Calculated properties

We ran LDA on Co3Ni2Cu3Al8 in Pmm2, No. 25 (10 GPa) (remark: doubtful: the smearing may have much effect on the result) and found that its largest local spin magnetic moment μ_spin is 0.001 μ_B.
Experiment gives SnO2 (tetragonal, P42/mnm) a formation enthalpy of -580.7 kJ/mol (298 K). When columbite-type tin(IV) oxide is calculated with SCAN (remark: doubtful: it includes the strain energy of another functional's geometry), the E_form is -1.85 eV atom⁻¹.
When WO3 (P4/ncc) is measured, the volume is 13.74 Å³/atom (diffraction). We ran PET-OMAD-S (machine-learned potential) on tetragonal tungstia in P4/ncc, No. 130 and found that its volume is 13.7 Å³ per atom.
We ran r2SCAN on Zn3PAs in Cmme, No. 67 (16 GPa) and found that its electronic density of states near the Fermi level (within about 0.2 eV) is 0.108 states/eV per atom.
Experimentally, unstrained BaO2 (I4/mmm) has a static permittivity of 10.7 (298 K, at 2 MHz). When CaC2-type barium dioxide (-1% uniaxial strain parallel to [100]) is calculated with PBEsol, the static dielectric constant κ is 15.5.
We ran PBE on Ga2AlN3 in P3m1 (+4.5% shear strain between [1-100] and [0001]) and found that its average nearest-neighbor distance is 1.926 Å, its minimum first-shell distance around Ga is 1.945 Å and its largest Ga–ligand distance in the first coordination shell is 1.983 Å.
When EuZnSiSe4 in Ama2 is calculated with LDA, the net spin moment is 1.00 μB/atom.
When InGaSe3 in R32 is calculated with PBEsol, the single-crystal elastic constant C33 is 100.9 GPa, the single-crystal elastic constant C44 is 11.99 GPa, the ν_VRH is 0.379, the longitudinal acoustic velocity (polycrystalline average) is 3.926 km/s, the transverse acoustic velocity vT in polycrystalline form is 1.736 km/s and the elastic-constant Debye temperature TD is 204.2 K.